Simulation summary

PBE run on Hf3Ti2CN4 (R3m) finished: lattice parameter along the a axis = 3.169 Å, unit cell dimension c = 38.27 Å, calculated density = 10.47 g/cc, nearest-neighbor distance averaged over all atoms = 2.215 Å
PBE run on In2Ga2N3As (Pm) finished: formation enthalpy = -0.1 eV per atom
SevenNet-l3i5 (machine-learned potential) run on bcc indium metal finished: V/N = 28 Å³/atom [experimental value: In (I4/mmm): volume 26.14 Å³/atom (diffraction)]
GFN1-xTB (tight binding) run on In8P6AsSb (Cm), +2.25% shear, axes [001] and [010] finished: strain energy = -1.902 meV per atom, shear stress σs = 0.397 GPa
PBE run on Sn3Ge3Si4 (Imm2) finished: calculated E_gap = 0.0 eV
r2SCAN run on FeTaS4 (P-6m2) finished: magnetization M = 0.3 μ_B/atom
RPBE run on FeCoPtNi (Pmmm), uniaxial strain ∥ [010]: -1.5% (remark: doubtful) finished: mean carrier speed at the Fermi energy = 3.822 10⁵ m/s
MACE-MPA-0 (machine-learned potential) run on CoPt2Cu (P2/m) finished: minimum optical phonon frequency ω_min at the Γ point (imaginary modes negative) = 67.88 cm-1
GLLB-SC run on Ta3NbO10 (Pm) finished: calculated E_gap = 4.3 eV
r2SCAN+D3(BJ) run on Mg2EuCu9 (P63/mmc) (remark: doubtful: it includes the strain energy of another functional's geometry) finished: formation enthalpy = -0.1 eV per atom
PBE run on ScGaN2 (R-3m) (remark: without LO-TO splitting) finished: highest Γ-point phonon frequency = 620 cm-1
rVV10 run on PtSeTe (P3m1), under 3 GPa finished: V/N = 23 Å³/atom
LDA run on TiVS4, two-dimensional crystal, in the HfVS4 lattice finished: calculated E_gap = 0.0 eV
HSE06@PBE run on Rb2AgInCl6 double perovskite (Fm-3m) finished: calculated min. direct gap = 2.233 eV
HSE06 run on FeC2N2S2 (P-1), under biaxial strain of +1.6% in the (001) plane finished: highest spin moment of any atom = 1.741 μ_B [experimental value: unstrained FeC2N2S2 (C2/m): ordered moment 4.95 μB (for Fe, 10 K, neutron powder diffraction)]
MACE-MPA-0 (machine-learned potential) run on ScInN2 (P4/mmm) finished: minimum optical phonon frequency ω_min at the Γ point (imaginary modes negative) = 145.5 cm-1
PBE0 run on sphalerite zinc monoselenide, under biaxial strain of -1% in the (111) plane finished: calculated E_gap = 2.7 eV [experimental value: unstrained ZnSe (F-43m): band gap 2.8 eV (0 K)]
rigid-ion Morse (force field) run on CoZnO2 (Cm) finished: V/N = 12 Å³/atom
PBE run on MoSiC2 (P3m1) finished: V/N = 12 Å³/atom
HSE06 run on Mg2TiGeO6 (R3), -3% biaxial strain in (0001), no Poisson relaxation finished: calculated min. direct gap = 5.404 eV
r2SCAN run on indium trifluoride (R-3c), under 8 GPa finished: lattice parameter along the a axis = 4.862 Å, unit cell dimension c = 14.63 Å, calculated density = 5.716 g/cc, nearest-neighbor distance averaged over all atoms = 2.058 Å, distance from fluorine to the closest atom in its first coordination shell = 2.058 Å, largest F–ligand distance in the first coordination shell = 2.058 Å [experimental value: InF3 (VF3 type, R-3c) at ambient pressure: a = 5.419, c = 14.43 Å; InF3 (hexagonal, R-3c) at ambient pressure: density 4.39 g/cm³ (298 K)]
PBEsol run on SnWO5 (Pm) finished: electron effective mass m* = 0.50 m0
PBEsol run on Fe6Ga2C (P4/mmm), -3.6% biaxial strain in the (100) plane, other dimensions held finished: nearest-neighbor distance averaged over all atoms = 2.105 Å, distance from gallium to the closest atom in its first coordination shell = 2.474 Å, largest Ga–ligand distance in the first coordination shell = 2.617 Å
PBE+D3(BJ) run on Bi2SSeTe (P2/m) finished: calculated density = 7.524 g/cc, nearest-neighbor distance averaged over all atoms = 2.912 Å